palmierite-type barium orthovanadate by r2SCAN+U => atomic volume 16 Å^3/atom; vs measured: volume 15.70 Å³/atom (diffraction)
antiperovskite potassium auride oxide by DFT-PBE => atomic volume 30 Å^3/atom; vs measured: volume 28.78 Å³/atom (diffraction)
lanthanum magnesium hydride (LaMg2H7) in P4_12_12, no. 92 by DFT-r2SCAN => atomic volume 10 Å^3/atom
tungsten sulfide (W3S14) in Cm, no. 8 by r2SCAN+rVV10 => atomic volume 23 Å^3/atom
cesium niobium chloride (CsNbCl3) in P6_3/mmc, no. 194 by DFT-PBE => atomic volume 29 Å^3/atom
Cs3CuO3 in Cmcm by DFT-r2SCAN => atomic volume 25 Å^3/atom
calcium nickel silicide (CaNiSi5) in P4mm, no. 99 by DFT-r2SCAN => atomic volume 16 Å^3/atom
sodium beryllium nitride (NaBeN) in P4/nmm, no. 129 by DFT-r2SCAN => atomic volume 9 Å^3/atom
titanium cobalt germanide (Ti4Co7Ge6) in Im-3m, no. 229 by DFT-r2SCAN => atomic volume 13 Å^3/atom
LiAuSb in F-43m by DFT-r2SCAN => atomic volume 21 Å^3/atom
intermetallic VNi3 in P6_3/mmc, no. 194 by DFT-r2SCAN => atomic volume 11 Å^3/atom; vs measured: VNi3 (I4/mmm): volume 11.14 Å³/atom (diffraction)
manganese vanadium fluoride (Mn2VF6) in P4_2/mnm, no. 136 by r2SCAN+U => atomic volume 13 Å^3/atom
lanthanum manganese boride (LaMn4B4) in P4_2/n, no. 86 by DFT-PBE => atomic volume 11 Å^3/atom
Sc3AlO6 in R3 by DFT-PBE => atomic volume 11 Å^3/atom
gadolinium zinc iodide (GdZnI5) in P-1, no. 2 by r2SCAN+rVV10 => atomic volume 40 Å^3/atom
lutetium nickel boride (LuNi2B2) in I4/mmm, no. 139 by DFT-r2SCAN => atomic volume 11 Å^3/atom